{"compound": "Mn2CoInN", "space_group": "P4/mmm", "system": "-2% biaxial strain in the (001) plane", "method": "PBEsol+DMFT", "theoretical band gap [eV]": 0.00}
{"compound": "C5H10CdN4O4S2", "space_group": "P212121, orthorhombic", "system": "at 4 gigapascals", "method": "CHGNet 0.3.0+D3(BJ) (machine-learned potential)", "volume [Å³ per atom]": 9.1}
{"compound": "Mo3Ir2", "space_group": "P4/mmm, tetragonal", "method": "LDA", "remark": "doubtful: it includes the strain energy of another functional's geometry", "formation energy [eV per atom]": -0.18}
{"compound": "CeCoNiAs2", "space_group": "P4/nmm, tetragonal", "method": "MACE-MPA-0 (machine-learned potential)", "formation energy [eV per atom]": -0.82}
{"compound": "MoAgCl6", "space_group": "R-3, rhombohedral", "system": "under uniaxial strain of -1% in the [1-100] direction", "method": "PBEsol+DMFT", "largest lasting moment of a d shell in the paramagnet [μB]": 0.930, "largest instantaneous moment of a d shell [μB]": 1.877, "mass enhancement of the quasiparticles": 1.636}
{"compound": "C4H12F4O2Se2Sn2", "space_group": "P-1, triclinic", "system": "at 8 gigapascals", "method": "r2SCAN+D3(BJ)", "lowest optical phonon at the zone centre (negative if imaginary) [cm⁻¹]": 76.74}
{"compound": "potassium hexafluorogermanate (K2GeF6)", "space_group": "P-3m1, trigonal", "system": "ε_biax = +2.4% in the (0001) plane", "method": "PBEsol", "lattice constant a [Å]": 5.764, "lattice constant c [Å]": 4.584, "density [g/cm³]": 3.334, "mean distance to the nearest neighbour [Å]": 2.058, "shortest distance from F to its first shell of neighbours [Å]": 1.823, "longest distance from F to its first shell of neighbours [Å]": 1.823, "experiment": "unstrained K2GeF6 (P-3m1): a = 5.62, c = 4.65 Å (Debye-Scherrer X-ray powder diffraction), density = 3.32 g/cm³"}
{"compound": "Au4Sn2BiSb", "space_group": "Cccm, orthorhombic", "method": "LDA", "remark": "doubtful: it includes the strain energy of another functional's geometry", "formation energy [eV per atom]": 0.05}
{"compound": "In3Al3As4P2", "space_group": "Cm, monoclinic", "system": "at 2 gigapascals", "method": "evGW@r2SCAN", "theoretical band gap [eV]": 1.98}
{"compound": "W4C3", "space_group": "R-3m", "method": "LDA", "theoretical band gap [eV]": 0.00}
{"compound": "C4F6", "space_group": "R-3m", "system": "at 3 GPa", "method": "HSE06+BSE", "binding energy of the lowest direct exciton [eV]": 4.414, "energy of the lowest bright exciton [eV]": 6.233, "refractive index at 589 nm with excitons": 1.544}
{"compound": "Co6Ag", "space_group": "C2/m", "method": "MACE-MPA-0 (machine-learned potential)", "shear modulus (Hill average) [GPa]": 65.92, "Young's modulus (Hill average) [GPa]": 174.3, "Poisson's ratio (Hill average)": 0.322, "longitudinal speed of sound in a polycrystal [km/s]": 5.254, "transverse speed of sound in a polycrystal [km/s]": 2.692, "elastic Debye temperature [K]": 391.7}